First-principles data

## CaCo4In6 [I-42m], (001) slab, film thickness 4.8 Å
r2SCAN results
electronic density of states near the Fermi level (within about 0.2 eV): 0.614 states/eV per atom
spin polarization P close to the Fermi level: -8.44 %
maximum site-projected spin moment: 1.673 Bohr magnetons

## AuAl [Pnma], (010) slab, film thickness 8.8 Å
r2SCAN results
E_vac − E_F: 4.27 eV

## AgIn5Se8 [P-42m]
WC results
V/N: 27.8 Å³ per atom
lab value: volume 27.86 Å³/atom (diffraction)

## TaWMo, (100)-oriented film, roughly 13 Å in thickness, outermost Mo sites occupied by Nb
HSE06 results
calculated energy gap: 0.00 eV